Simulation summary

SrMo2O4 (space group P4/mmm) was studied in r2SCAN meta-GGA, where its magnetic moment equals 0.00 μB per atom. YFeSc2O6 (space group Pc) was studied in r2SCAN+U, where its magnetic moment equals 0.00 μB per atom. ZnHfN (space group Pmma) was studied in r2SCAN meta-GGA, where its magnetic moment equals 0.00 μB per atom. Within r2SCAN meta-GGA, A-site-ordered perovskite BaLaCo2O6 is found to have a magnetic moment of 0.47 μB per atom. When BaLaCo2O6 (P4/mmm) is measured, the saturation moment per atom is 0.3 μB (5 K, SQUID magnetometry). TiV8 (space group I4/mmm) was studied in r2SCAN meta-GGA, where its magnetic moment equals 0.00 μB per atom. Within r2SCAN+rVV10, Y2C3Sb (space group C2/m) is found to have a magnetic moment of 0.00 μB per atom. Within r2SCAN+rVV10, Zr2AlSb2 (space group P4/nmm) is found to have a magnetic moment of 0.00 μB per atom. P3N5 (space group P2_1/c) was studied in r2SCAN meta-GGA, where its magnetic moment equals 0.00 μB per atom.